Formula & Symmetry & Case & Method & Calculated minimum direct band gap [eV] & lab value \\
\hline
Al1 B4 Ga1 N6 & Pm & -3% biaxial strain in the (001) plane, other dimensions held & GLLB-SC & 4.434 & - \\
Bi1 La1 O1 S2 & - & 2D sheet & PW91 & 0.922 & - \\
WSSe & P-6m2 & - & HSE06@PBE & 1.528 & WSSe (alloy, P63/mmc): optical gap 1.77 eV (1 layer, micro-photoluminescence peak) \\
Ba1 O3 Se1 & P2_1/m & - & HSE06@PBE & 5.128 & - \\
PbSrTi2O6 & P4mm & - & revPBE & 2.466 & - \\
aluminum gallium nitride Al5GaN6 & P31m & -4.5% uniaxial strain along [0001] & MS2 & 3.954 & - \\
ordered Cd0.5Zn0.5O & P3m1 & - & HSE06 & 1.471 & - \\
YAH (YAlO3) & - & - & HSE06@PBE & 5.582 & - \\